DFT results

CeRbS2 (space group R-3m) by BEEF-vdW → theoretical band gap 0.00 eV
diniobium nitride (space group P4_2/mnm) by PBEsol+DMFT → maximum long-time d-shell magnetic moment in the paramagnetic phase 0.041 Bohr magnetons, largest instantaneous d-shell moment m_inst 1.680 Bohr magnetons, quasiparticle mass renormalization 1.109
CuLaS3Sn (space group P2_1/m), biaxial ε_∥ = -1%, (001) plane by vdW-DF-cx → E_strained − E_unstrained 0.686 meV atom⁻¹, average in-plane stress (σ_xx + σ_yy)/2 (tensile > 0) -0.572 GPa
ordered PtIn0.2Al0.8 (space group P4/mmm) by PBEsol → formation enthalpy -0.85 eV/atom
ordered Ga0.6Al0.4As0.2Sb0.8 (space group Imm2), under uniaxial strain of -1.5% in the [010] direction by r²SCAN-L → volume 27.6 Å³ per atom
B2NP (space group Pmn2_1), under uniaxial strain of -1.5% in the [010] direction by r2SCAN → largest N–ligand distance in the first coordination shell 1.722 Å, mean lateral strain ε_lat 0.222 %
ordered Cs0.5Rb0.25K0.25H (space group Cmmm) by HSE06 → volume 29.4 Å³ per atom
CaC2-type yttrium dicarbide, biaxial ε_∥ = -2%, (001) plane by PBEsol → frequency of the lowest Γ-point optical mode (negative values denote imaginary frequencies) 375.6 cm^-1
AuC8CuN6 (space group Cm) by r²SCAN+D3(BJ) (remark: doubtful: it relaxed to a cell whose proportions differ from the given one's by over 8%) → formation enthalpy 0.48 eV/atom
β-vanadium pentoxide, biaxial ε_∥ = -2.4%, (001) plane by PET-OMAD-S+D3(BJ) (machine-learned potential) (remark: without LO-TO splitting) → top zone-centre optical mode 1083 cm^-1; vs experiment: unstrained V2O5 (P21/m): highest zone-centre phonon = 1017 cm⁻¹ (powder, Raman spectroscopy)
lanthanum sulfide (space group R-3c) by PBEsol → volume 28.6 Å³ per atom; vs experiment: La2S3 (Pnma): volume = 25.78 Å³/atom (diffraction)
beta-MnNi, under uniaxial strain of +4.5% in the [001] direction by rMS-RPBEl → net spin moment 2.33 Bohr magnetons per atom
NiGaP (space group F-43m) by PBEsol → θ_D from the mean sound velocity 316.0 K
CuGeTi2 (space group P4/mmm), biaxial ε_∥ = -0.5%, (001) plane by HSEsol → density of states within about 0.2 eV of the Fermi energy 0.672 states/eV per atom, average band velocity magnitude at E_F 3.455 10⁵ m/s, E_strained − E_unstrained 0.438 meV atom⁻¹, average in-plane stress (σ_xx + σ_yy)/2 (tensile > 0) -0.925 GPa
K4Sb2Zn (space group R-3m) by PBEsol (remark: without LO-TO splitting) → top zone-centre optical mode 279 cm^-1
MoPt2Au2 (space group P-3m1) by GW (G0W0@PBEsol) → density of states within about 0.2 eV of the Fermi energy 0.774 states/eV per atom